First-principles data

Q: What does SCAN+rVV10 give for hexagonal CuSe2 (copper diselenide) (P63/mmc)?
A: The volume per atom is 20.4 Å³ per atom.
In experiments on CuSe2 (Pnnm), the volume is 19.43 Å³/atom (diffraction).